Simulation summary

Crystal & Space group & Case & Method & Remark & Result & experimental value \\
\hline
cementite-type Pd$_3$P & - & -0.8% strain applied along the [010] axis & PBEsol & - & volume per atom 14 Å3/atom & unstrained Pd3P (Pnma): volume = 14.35 Å³/atom (diffraction) \\
TaNbW$_2$As$_8$ & Cm, monoclinic & -3% biaxial strain parallel to (100) & r2SCAN & - & volume per atom 17 Å3/atom & - \\
RuNiSi$_2$ & P2$_1$, monoclinic & -3.6% biaxial strain parallel to (001) & PET-OMat-S+D3(BJ) (machine-learned potential) & - & volume per atom 11 Å3/atom & - \\
SrPbTi$_2$O$_6$ & I4mm, tetragonal & - & PBEsol & - & computed VBM–CBM gap 2.0 eV & Pb0.5Sr0.5TiO3 (alloy): optical gap = 3.55 eV (film) \\
AlNbMo2 & Fm-3m & - & MACE-MPA-0 (machine-learned potential) & - & G$_H$ 17.28 GPa; Young's modulus (Voigt–Reuss–Hill average) 50.00 GPa; c$_{11}$ 157.4 GPa; c$_{12}$ 156.4 GPa; c$_{44}$ 55.26 GPa; Voigt-Reuss-Hill Poisson ratio ν$_{VRH}$ 0.447 & - \\
VReS4 & - & nanosheet, +2% biaxial strain in its plane & LDA (VWN) & - & hole conductivity effective mass (directional harmonic mean) 1.912 m₀ & - \\
TaNbMo$_4$P$_6$ & Cm, monoclinic & -3% biaxial strain parallel to (100) & PET-OMAD-S (machine-learned potential) & - & strain energy E$_s$ 30.46 meV per atom; mean in-plane stress (negative in compression) -10.67 GPa & - \\
Hf$_2$N$_2$O & P2, monoclinic & - & r2SCAN & - & theoretical density 10.76 g/cc; average nearest-neighbour interatomic distance 2.077 Å; a 5.753 Å; unit-cell parameter b 5.411 Å; length of lattice vector c 7.979 Å; angle between the a and c axes of the conventional cell 94.59 ° & - \\
In$_2$O$_3$ & R-3, rhombohedral & - & PBEsol & - & G$_H$ 59.83 GPa; Young's modulus (Voigt–Reuss–Hill average) 155.7 GPa; c$_{11}$ 265.7 GPa; c$_{12}$ 119.6 GPa; c$_{13}$ 73.51 GPa & In2O3 (phase not stated): Young's modulus = 160.03 GPa (film, 298 K, crystallised by plasma bombardment at -800 V bias, on glass, 30 nm indentation depth, nanoindentation) \\
V$_3$Co$_2$NiSi$_3$ & P3m1, trigonal & +0.8% strain applied along the [1-100] axis & r2SCAN & doubtful: the cells may differ in a second way, such as a distortion that only some of them made, so their differences needn't come from the stated change & density of electronic states g(E) within roughly 0.2 eV on either side of the Fermi level 0.201 states/eV per atom; electron spin polarization in an energy window around E$_F$ 79.52 %; largest local spin magnetic moment μ$_{spin}$ 0.783 μB; strain energy E$_s$ -1.359 meV per atom; uniaxial stress σ (positive in tension) 1.261 GPa & - \\
Al$_2$PAs & P3m1, trigonal & -3% strain along [0001], no Poisson relaxation & GW (G₀W₀@PBE) & - & computed minimum direct band gap 2.621 eV & - \\
LiInW$_2$O$_8$ & P2, monoclinic & - & WC & doubtful: it includes the strain energy of another functional's geometry & ΔE$_f$ -2.1 eV atom⁻¹ & - \\
MgZnSiO$_4$ & Imma, orthorhombic & +1.2% strain applied along the [001] axis & rigid-ion Morse (force field) & - & volume per atom 10 Å3/atom & - \\
Ti$_2$N$_2$O & Cmc2$_1$, orthorhombic & -2% strain applied along the [001] axis & SevenNet-0 (machine-learned potential) & - & volume per atom 16 Å3/atom & - \\
CdI$_2$ & - & isolated sheet & PBEsol & - & a 4.224 Å; average nearest-neighbour interatomic distance 2.976 Å; z$_{max}$ − z$_{min}$ of the atomic positions 3.411 Å; shortest Cd nearest-neighbour distance 2.976 Å; maximum first-shell bond length around cadmium 2.976 Å & - \\
Ta$_2$Mo$_4$Fe$_7$ & R-3m, rhombohedral & - & PBE & - & volume per atom 13 Å3/atom & - \\